Computed values

- Ba2PdCu (R3m): r2SCAN formation energy per atom -0.33 eV per atom
- BaGaSiH (P3m1): r2SCAN V/N 20.8 Å^3/atom [experiment: volume 21.11 Å³/atom (diffraction)]
- Bi17Sc6SbO36 (P1): r2SCANh net magnetization 0.00 μ_B/atom
- trigonal V4Ga2CN (P-3m1, trigonal): r2SCAN B0 192 GPa
- Hg2ZnTe3 (Cc): the study of doping limits (r2SCAN+rVV10, against HSE06's band edges) CBM energy minus n-type Fermi-level pinning energy -0.206 eV, p-type doping limit above the VBM -0.48 eV
- thiospinel manganese thiochromite: r2SCAN formation energy per atom -1.11 eV per atom
- IrNb9Se20 (P-1), scheme: MBD-FI, parts: layers: HSE06+MBD-FI (on r2SCAN+rVV10's structures) HSE06+MBD-FI exfoliation energy 21.3 meV Å⁻²
- orthorhombic Sc4Sb3S (010) surface (Cmmm, orthorhombic): r2SCAN+rVV10 γ_surf 0.72 J/m2
- Ni6InTe2 (I4mm): r2SCAN+rVV10 formation energy per atom -0.12 eV per atom
- face-centered cubic palladium: PBEsol B0 205 GPa [experiment: bulk modulus 189 GPa (fcc)]
- Pb7ZrSn8Te16 (C2/m): r2SCAN+rVV10 density 7.23 g/cm³, energy relative to competing phases 63 meV per atom, cohesive energy of the solid 3.36 eV per atom, Fermi-level density of states 0.33 per eV per atom
- tetragonal CeNi2As2 (101) surface (P4/nmm, tetragonal): r2SCAN WF 3.00 eV